Calculated properties

orthorhombic inverse perovskite Ca$_3$SiO (space group Pnma); hybrid DFT (HSE06); calculated band gap 0.65 eV [measured: band gap = 0.87 eV (powder, diffuse reflectance)]
W$_2$Ru$_7$Co (space group P3m1); v2-sregTM; magnetic moment 0.07 μB/atom
Au$_6$In$_5$Bi (space group R32), under uniaxial strain of +1.5% in the [1$\bar{1}$00] direction; DFT (r2SCAN); volume 23.0 Å³/atom
CuGaN2Se6 (space group P-31c); DFT (LDA); density of states within about 0.4 eV of the Fermi level 0.320 states/eV per atom
Li2SiSO6 (space group R3); DFT (PBEsol) (remark: without LO-TO splitting); highest zone-center phonon 884 cm-1
Rb$_2$CaMgBi$_2$ (space group P$\bar{4}$m2); hybrid DFT (HSE06); elastic Debye temperature 148.3 K
Ga$_2$InPAs$_2$ (space group Imm2); DFT (PBEsol); volume 23.5 Å³/atom
ZrMn$_6$GaGe$_5$ (space group P$\bar{6}$m2); HISS; calculated band gap 0.00 eV
Ca$_2$AgHgAs$_2$ (space group P$\bar{6}$m2); DFT (PBEsol); volume 22.5 Å³/atom
NiAg$_2$CuIn$_2$ (space group P3m1); DFT (PBEsol); formation energy 0.00 eV/atom
Cs$_4$Rb$_4$ZnHgBi$_4$ (space group C2/m), at p = 0.5 GPa; hybrid DFT (HSE06); electron effective mass 0.24 m_e
Cs$_2$LiBiCl$_6$ (space group Fm$\bar{3}$m), lattice parameters set to Cs$_2$LiInCl$_6$ values; DFT (r2SCAN); shear modulus (Hill average) 17.25 GPa; Young's modulus (Hill average) 44.49 GPa; elastic constant C11 60.23 GPa; elastic constant C12 22.84 GPa; elastic constant C44 16.34 GPa
Mo$_3$Cr$_5$ (space group P4/mmm); DFT (r2SCAN); calculated band gap 0.00 eV
Ca3FeRuS8 (space group R3m); DFT (PBEsol); magnetic moment 0.28 μB/atom
Zr$_3$CP (space group Cmcm); optB88-vdW (remark: doubtful: it includes the strain energy of another functional's geometry); formation energy -1.16 eV/atom
CoAl3 (space group P63/mmc), +2.25% uniaxial strain along [0001]; rMS-RPBEl; volume 14.3 Å³/atom